When Y3B2 [Immm] is calculated with r2SCAN, the volume per atom is 21.5 Å³ per atom. Experimentally, CrS (P63/mmc) has a volume of 14.81 Å³/atom (diffraction). We ran r2SCAN on chromium sulfide (CrS) [#194] and found that its volume per atom is 16.0 Å³ per atom. We ran r2SCAN+rVV10 on Mn2GeVTe2 [#63] and found that its volume per atom is 21.0 Å³ per atom. When bismuth aluminum oxide (BiAlO3) [#62] (no spin) is calculated with r2SCAN, the volume per atom is 13.3 Å³ per atom. When Cr3Co7Ga6 intermetallic [#123] is calculated with r2SCAN, the volume per atom is 11.8 Å³ per atom. When MoFeGe [Pnma] is calculated with r2SCAN, the volume per atom is 14.0 Å³ per atom. When strontium silver gallium selenide (SrAg3GaSe4) [#43] is calculated with r2SCAN+rVV10, the volume per atom is 23.3 Å³ per atom. When ZnMoN2 [P-6m2] is calculated with r2SCAN, the volume per atom is 11.4 Å³ per atom. We ran r2SCAN on molybdenum iron cobalt boride (Mo6FeCo2B6) [#71] and found that its volume per atom is 10.2 Å³ per atom. We ran r2SCAN on HfNb3Fe8 [P3m1] and found that its volume per atom is 13.9 Å³ per atom. We ran r2SCAN+rVV10 on scandium indium sulfide (ScIn3S6) [#11] and found that its volume per atom is 23.2 Å³ per atom. We ran r2SCAN on CaZnSn2 intermetallic [#123] and found that its volume per atom is 26.5 Å³ per atom. We ran r2SCAN on Ba4CoS5 [Pnma] and found that its volume per atom is 29.3 Å³ per atom. When manganese zinc germanide (Mn3Zn2Ge5) [#19] is calculated with r2SCAN, the volume per atom is 15.7 Å³ per atom. We ran r2SCAN+rVV10 on bismuth scandium oxide (BiScO2) [#166] and found that its volume per atom is 15.8 Å³ per atom. We ran r2SCAN on iridium palladium germanide (Ir2PdGe) [#123] and found that its volume per atom is 14.3 Å³ per atom. When Cu2RhO2F [C2/m] is calculated with r2SCAN, the volume per atom is 12.2 Å³ per atom. When aluminum tantalum oxide (Al2TaO5) [#1] is calculated with r2SCAN, the volume per atom is 9.7 Å³ per atom. When In2SiSe5 [#58] is calculated with r2SCAN+rVV10, the volume per atom is 28.7 Å³ per atom. When Na2ZnH2O [#36] is calculated with r2SCAN, the volume per atom is 13.4 Å³ per atom. When hexagonal Bi2Ge2Te5 [P-3m1] is calculated with rev-vdW-DF2, the volume per atom is 31.2 Å³ per atom. When MnCo2Si2 [R-3m] (no spin) is calculated with r2SCAN, the volume per atom is 10.5 Å³ per atom. When Br2O5 [#14] is calculated with r2SCAN+rVV10, the volume per atom is 15.7 Å³ per atom. We ran rev-vdW-DF2 on AuPSe4 [#2] and found that its volume per atom is 28.3 Å³ per atom. When yttrium indium nitride (Y3InN4) [#221] is calculated with r2SCAN, the volume per atom is 14.2 Å³ per atom. We ran r2SCAN on GaSbO4 [#109] (no spin) and found that its volume per atom is 10.8 Å³ per atom. We ran r2SCAN on MnPdZn intermetallic [#62] and found that its volume per atom is 14.4 Å³ per atom. We ran HSE06 on Ti2ON2 [#1] and found that its volume per atom is 10.4 Å³ per atom. We ran r2SCAN+U on CaCu3HfTc3O12 [#1] and found that its volume per atom is 11.5 Å³ per atom. We ran HSE06 on NaBaTaTcO6 [#216] and found that its volume per atom is 12.6 Å³ per atom. We ran r2SCAN on indium germanide (In5Ge3) [#156] and found that its volume per atom is 26.1 Å³ per atom. We ran r2SCAN on SiB2O5 [#55] and found that its volume per atom is 7.6 Å³ per atom.